LiK2BiBr6 (space group R3) / HISS / cell volume per atom: 33.0 Å3/atom
ZnSiO3 (space group Amm2) / PBE0+SOC / cell volume per atom: 13.1 Å3/atom [experiment: ZnSiO3 (C2/c): volume = 11.05 Å³/atom (diffraction)]
Sr2CuO2Br (space group R-3m) / DFT (PBEsol) / cell volume per atom: 21.8 Å3/atom [experiment: volume = 22.21 Å³/atom (diffraction)]
Cs3AgTe (space group P63/m) / DFT-LDA / cell volume per atom: 43.5 Å3/atom
PbCuSr₂Te₄ (space group #10) / hybrid DFT (HSE06) / cell volume per atom: 33.8 Å3/atom
HfSSe (space group #156) / r²SCAN+D3(BJ) / cell volume per atom: 23.6 Å3/atom
scheelite-type LuVO4 (space group I41/a) / PET-OMAD-S (machine-learned potential) / cell volume per atom: 11.3 Å3/atom [experiment: LuVO4 (I41/amd): volume = 12.80 Å³/atom (298 K, diffraction)]
AgBi3O6 (space group P2/m) / DFT (PBEsol) / cell volume per atom: 15.1 Å3/atom